YLuCl6, two-dimensional crystal
functional: HSE06@PBE
electron affinity: 2.52 eV

GeSiN2O (space group No. 8)
functional: LDA
volume: 12.4 Å³ per atom

ordered MoS1.5Se0.5, two-dimensional crystal, in-plane ε_xx = ε_yy = -0.5%
functional: PBEsol
mean distance to the nearest neighbour: 2.406 Å
height between the outermost atoms: 3.283 Å
shortest distance from Mo to its first shell of neighbours: 2.381 Å
longest distance from Mo to its first shell of neighbours: 2.514 Å

YAgZnP2 (space group No. 156)
functional: PBEsol
bulk modulus: 95 GPa

Zn2AsBr (space group No. 156), -1.5% biaxial strain parallel to (11-20)
functional: LDA
volume: 23.3 Å³ per atom

tungsten monophosphide (space group No. 187)
functional: PBE
density of states within about 0.2 eV of the Fermi level: 0.402 states/eV per atom
mean Fermi velocity: 6.557 10⁵ m/s

monoclinic zirconium oxide
functional: HSE06@PBE
theoretical smallest direct gap: 5.592 eV
expt.: smallest direct gap 5.3 eV (monoclinic, electron energy loss spectroscopy)

ordered Sn0.125Si0.375Ge0.5 (space group No. 215), -2.25% biaxial strain parallel to (111)
functional: PBEsol
volume: 22.2 Å³ per atom